chalcopyrite magnesium silicon diphosphide was studied in WC, where its V/N equals 21.0 Å³ per atom. Experiment gives MgSiP2 (I-42d) a volume of 20.65 Å³/atom (diffraction).
Within r²SCAN+SOC, C3Nb5Ti in P31m is found to have a V/N of 13.9 Å³ per atom.
Within HISS, As4Ga2SiZn in I-42m is found to have a V/N of 21.9 Å³ per atom.
Cu2SOH2 in Pmn21 was studied in MACE-MPA-0+D3(BJ) (machine-learned potential) (remark: doubtful: it relaxed to a cell whose proportions differ from the given one's by over 8%), where its V/N equals 12.5 Å³ per atom.
Na2TaNb5O16 in P1 was studied in SevenNet-0 (machine-learned potential), where its V/N equals 12.8 Å³ per atom.
Within r²SCAN+D4, RbZn2BO3Br2 in R32 is found to have a V/N of 23.3 Å³ per atom.
Within PET-OMAD-S (machine-learned potential), Ca2AuMg in P4/mmm is found to have a V/N of 25.3 Å³ per atom.
LaSc3N4 in P-43m was studied in PBEsol, where its V/N equals 15.8 Å³ per atom.
tetrapalladium sulfide in P-421c (+3.6% strain applied along the [100] axis) was studied in PBEsol, where its V/N equals 14.6 Å³ per atom.
cobaltite (cobalt arsenic sulfide) was studied in SCAN0, where its V/N equals 14.2 Å³ per atom. Measurements on it find a volume of 14.51 Å³/atom (diffraction).
BaMo2O8Sr in Pm (biaxially strained by +0.8% in the (100) plane) was studied in PBEsol, where its V/N equals 16.1 Å³ per atom.
Within r²SCAN+SOC, AlCuInLiS2Te2 in P1 is found to have a V/N of 24.8 Å³ per atom.
Al8AuPt3 in Pm-3m was studied in rev-vdW-DF2, where its V/N equals 17.7 Å³ per atom.
Within HSE06, HfNTa in P3m1 is found to have a V/N of 14.2 Å³ per atom.
Within rVV10, vanadium(IV) sulfide in R-3m is found to have a V/N of 18.0 Å³ per atom.
GaInO3 in Cmc21 (+1.5% strain applied along the [100] axis) was studied in r²SCAN+D3(BJ), where its V/N equals 12.3 Å³ per atom. Measurements on unstrained GaInO3 (P63/mmc) find a volume of 11.42 Å³/atom (diffraction).
GaO5SSbZn2 in P1 was studied in MACE-MPA-0+D3(BJ) (machine-learned potential), where its V/N equals 12.3 Å³ per atom.
Within PBEsol, BiNa2SeTe3Y in Pm is found to have a V/N of 30.0 Å³ per atom.
Within PET-OMAD-S (machine-learned potential), CdHg2ZnTe4 in R3m is found to have a V/N of 32.9 Å³ per atom.
PS2Sc in Cm was studied in HSE06, where its V/N equals 24.1 Å³ per atom.
Within HISS, NbNiP2 in P63/mmc is found to have a V/N of 13.6 Å³ per atom. When NbNiP2 (Pnma) is measured, the volume is 13.78 Å³/atom (diffraction).
Within r²SCAN+SOC, Hf3O8Sn in P-43m is found to have a V/N of 11.0 Å³ per atom.
Within r²SCAN+rVV10, AlNb2 in I4/mcm is found to have a V/N of 17.4 Å³ per atom.
Within MACE-MPA-0 (machine-learned potential), Al2MoNi in Fm-3m is found to have a V/N of 13.2 Å³ per atom.